Computed values

cubic AgNa3O (Pm-3m), under biaxial strain of -0.8% in the (001) plane; DFT (LDA); V/N: 17.9 Å³/atom
tetragonal scandium phosphate (I-4); MACE-MPA-0 (machine-learned potential); V/N: 21.1 Å³/atom [measured: ScPO4 (I41/amd): volume = 10.50 Å³/atom (diffraction)]
monoclinic MoNbW2 (C2/m), C2/m chemical order, 44% hetero-pairs; DFT (PBE); V/N: 16.5 Å³/atom
15R-ZnS (R3m), at 6 GPa; Stillinger-Weber (force field); V/N: 18.8 Å³/atom [measured: ZnS (15-layer polytype, R3m) at ambient pressure: volume = 19.85 Å³/atom (diffraction)]